Simulation summary

## KAlMo2O8(10-10) slab (P-3m1, no. 164), 9.7 Å film
DFT (PBE) results
mean distance to the closest neighbouring atom: 1.817 Å
slab thickness d between the centres of the outermost atoms: 11.34 Å
shortest interatomic contact: 1.677 Å

## Ta2VC3 (P-3m1, no. 164)
DFT-LDA results
mean density of states in a window of roughly ±0.4 eV centred on E_F: 0.420 states/eV per atom

## Pd2GeSi(010) slab (Pmc2_1, no. 26), 18.5 Å film
PBE+rVV10L results
mean density of states in a window of roughly ±0.2 eV centred on E_F: 0.388 states/eV per atom

## Nb3AlCN3 (Pmm2, no. 25)
DFT (PBE) results
mean density of states in a window of roughly ±0.4 eV centred on E_F: 0.345 states/eV per atom

## Na4PBr (R-3m, no. 166), Te_Br center, 1 in 4
DFT (PBEsol) results
remark: doubtful: the moment doesn't fit the electron count, so bands are partly filled on this k-mesh
calculated largest eigenvalue gap in the neighborhood of the Fermi level: 0.231 eV
calculated energy of the lowest unoccupied state relative to the highest occupied state: 0.000 eV

## WMoS2Te2 (Cm), sheet, 3 layers
DFT-LDA results
remark: doubtful
CBM depth below vacuum: 4.2 eV

## TaS2 (R-3m, no. 166), isolated sheet, 4 layers
r2SCAN+rVV10 results
work function φ: 5.1 eV
measured: TaS2 (P63/mmc): work function 5.6 eV

## Nb2W2Mo (I4/mmm), neutral W-on-Mo antisite, 25-atom cell
DFT-LDA results
mean density of states in a window of roughly ±0.4 eV centred on E_F: 0.513 states/eV per atom

## B4N2AsP (P1)
LAK results
mean density of states in a window of roughly ±0.4 eV centred on E_F: 0.099 states/eV per atom

## SnGe2SeTe2 (Cm), neutral Ge-on-Sn antisite, 24-atom cell, from the pure elements
DFT (PBEsol) results
formation enthalpy: 0.4 eV

## NbV (Cmmm, no. 65)
SevenNet-l3i5 (machine-learned potential) results
remark: doubtful: it relaxed to a cell whose proportions differ from the given one's by over 8%
heat of formation: 0.1 eV per atom

## Pt2Ga3(0001) slab (P-3m1, no. 164), 21.0 Å film
DFT (r2SCAN) results
mean density of states in a window of roughly ±0.2 eV centred on E_F: 0.220 states/eV per atom

## rock-salt CaSe (Fm-3m, no. 225)
GLLB-SC results
calculated electronic band gap: 4.2 eV
measured: band gap 3.85 eV (NaCl structure, 2 K, indirect, X-Gamma)

## TiO2, slab cut parallel to the (100) plane, about 12 Å thick, with Se for the outermost O
HSEsol results
VBM depth below vacuum: 7.2 eV

## TiRuAgAl (F-43m, no. 216)
PET-OMAD-S (machine-learned potential) results
heat of formation: -0.3 eV per atom

## chalcopyrite ZnSiP2 (I-42d), (110) surface, 3.8 Å film
HSE06@PBE results
calculated E_g^dir: 2.303 eV
measured: bulk ZnSiP2 (chalcopyrite, I-42d): smallest direct gap 2.96 eV (298 K, at Gamma)